Task: estimate the PBEsol result for PdPtZn2 (space group P4/mmm, no. 123).
Answer: formation energy -0.6 eV per atom

Task: estimate the BEEF-vdW result for Mg3MoO6 (space group R3, no. 146).
Answer: calculated least direct gap 2.55 eV

Q: What does r2SCAN give for CsCl-type AgZn?
A: The calculated band gap is 0.0 eV.
Experiment gives AgZn (phase not stated) a band gap of 0 eV (metallic, no gap).

Q: What does r2SCAN+rVV10 give for Pd4PbSb2As (space group Imm2, no. 44)?
A: The formation energy is -0.4 eV per atom.

Task: estimate the HSE06 result for Na2O (space group Fm-3m, no. 225).
Answer: calculated band gap 3.5 eV

Task: estimate the isotropic Eliashberg theory in PBEsol result for Hf2Cu (space group I4/mcm, no. 140).
Answer: superconducting temperature by isotropic Eliashberg theory 8.1 K

Task: estimate the r2SCAN+rVV10 result for KAlHF3 (space group Pmmm, no. 47).
Answer: volume 13 Å³ per atom

Task: estimate the HSE06 result for rutile-type ZrO2.
Answer: calculated band gap 5.2 eV
As measured, ZrO2 (phase not stated) has a band gap of 5.8 eV (indirect).

Q: What does GW (G0W0@r2SCAN) give for Sr2LuNbO6 (space group P21/c, no. 14)?
A: The calculated band gap is 5.3 eV.

Q: What does r2SCAN give for NbO(AsO4) (space group P4/n, no. 85)?
A: The density is 4.67 g/cm³, the energy above competing phases is -49 meV/atom and the cohesive energy is 5.47 eV/atom.

Task: estimate the r2SCAN+rVV10 result for Cs2Ni3S4 (space group Fmmm).
Answer: density 4.47 g/cm³, energy above competing phases -99 meV/atom and cohesive energy 4.09 eV/atom

Task: estimate the r2SCAN+rVV10 result for β-Bi2O3.
Answer: net magnetic moment 0.0 μB per atom

Q: What does r2SCAN+rVV10 give for LiF (space group I41md)?
A: The lowest optical vibration at Γ is 61 cm⁻¹ and the highest vibration at Γ, with the longitudinal shift is 775 cm⁻¹.

Task: estimate the r2SCAN+rVV10, from the Fermi surface result for W3NiB3 (space group Cmcm, no. 63).
Answer: mean plasma frequency 4.23 eV

Q: What does PBEsol, at 300 K with vibrations give for Zr2BN (space group R-3m, no. 166)?
A: The volume at 300 K with vibrations by PBEsol is 12.79 Å³ per atom.

Task: estimate the isotropic Eliashberg theory in PBEsol result for Th2Au (space group I4/mcm, no. 140).
Answer: superconducting temperature by isotropic Eliashberg theory 3.4 K
Experimentally, it has a superconducting temperature of 3.08 K.

Q: What does r2SCAN+rVV10 give for HgSiSe3 (space group P42/mnm)?
A: The formation energy is -0.4 eV per atom.

Task: estimate the r2SCAN result for chalcopyrite AgGaS2 (space group I-42d).
Answer: volume 22 Å³ per atom
Experiment gives AgGaS2 (I-42d) a volume of 21.30 Å³/atom (diffraction).

Q: What does r2SCAN give for tetragonal SrTiO3 (space group I4/mcm)?
A: The electronic permittivity is 5.65, the lowest optical vibration is -88 cm⁻¹, the highest vibration at Γ, with the longitudinal shift is 835 cm⁻¹, the largest principal refractive index is 2.38 and the largest principal Born charge of Ti is 7.13 e.
Experimentally, SrTiO3 (perovskite, Pm-3m) has an electronic permittivity of 5.2.

Q: What does r2SCAN+rVV10 give for Sc2H3Cl2 (space group R-3m, no. 166)?
A: The formation energy is -1.3 eV per atom.

Q: What does the Bethe-Salpeter equation (on r2SCAN's bands) give for KNaS (space group P4/nmm)?
A: The binding energy of the lowest singlet exciton by the Bethe-Salpeter equation is 0.456 eV, the height of the first bright exciton above the lowest singlet is 0.000 meV, the total oscillator strength of the first bright exciton is 2.32 per nm³, the best-polarised oscillator strength of the first bright exciton is 3.5 per nm³ and the height of the lowest singlet exciton above the lowest triplet is 70.9 meV.

Task: estimate the r2SCAN+U result for CoO2H (space group Pnnm, no. 58).
Answer: volume 7 Å³ per atom
Experiment gives CoO2H (P63/mmc) a volume of 7.77 Å³/atom (diffraction).

Q: What does HSE06 give for NaNbS2 (space group P63/mmc, no. 194)?
A: The calculated band gap is 1.1 eV.

Task: estimate the r2SCAN result for AlSnF5 (space group Immm, no. 71).
Answer: formation energy -3.1 eV per atom